formula & space group & case & functional & result \\
\hline
Pt6SnBi & P4mm & pH: 7 & a Pourbaix diagram (r²SCAN, with tabulated energies of ions and oxides) & driving force to decompose in water at pH 7 and 1.23 V 1.54 eV per atom; share of its atoms other than O and H that dissolve or leave as gas at pH 7 and 1.23 V 0.00 %; volume of the solids with oxygen that it turns into at pH 7 and 1.23 V, over its own 1.9 \\
Rb2ZnBr4 & P21/m & - & r²SCANh & calculated least direct gap 5.04 eV; calculated band gap with spin-orbit coupling 4.94 eV; density 3.67 g/cm³ \\
Mo1 N2 Ti1 & P6_3/mmc & - & DFT-r2SCAN & shear modulus 161 GPa; Young's modulus 415 GPa \\
Ba4 Nb6 O13 & I4/mmm & - & DFT-r2SCAN & magnetic moment 0.0 μB/atom \\
Au1 Br32 Ca16 Cs15 I16 & Cm & - & r²SCAN0 & calculated band gap 5.7 eV \\
B8 Pt1 Ta7 & Pmmn & - & DFT-r2SCAN & magnetic moment 0.0 μB/atom \\
(0001)-oriented Co1 Re3 surface & P6_3/mmc & - & DFT-r2SCAN & work function 5.2 eV \\
B2 Pd3 Pt1 & Pm & - & DFT-r2SCAN & magnetic moment 0.0 μB/atom \\